DFT results

When C2 Pt1 Rb2 (space group P-3m1, no. 164) is calculated with DFT-PBEsol, the volume is 25.6 Å³ per atom. Experimentally, C2 Pt1 Rb2 (P-3m1) has a volume of 26.08 Å³/atom (diffraction).

When In1 Li3 (space group Fm-3m, no. 225) is calculated with MACE-MPA-0 (machine-learned potential), the bulk modulus is 23 GPa.

We ran DFT-PBEsol on TaNbSe5 (space group Pm) and found that its density of states within about 0.2 eV of the Fermi level is 0.609 states/eV per atom.

When W3MoO12 (space group I4mm) is calculated with DFT-r2SCAN (remark: doubtful), the mean electron mass is 0.27 electron masses.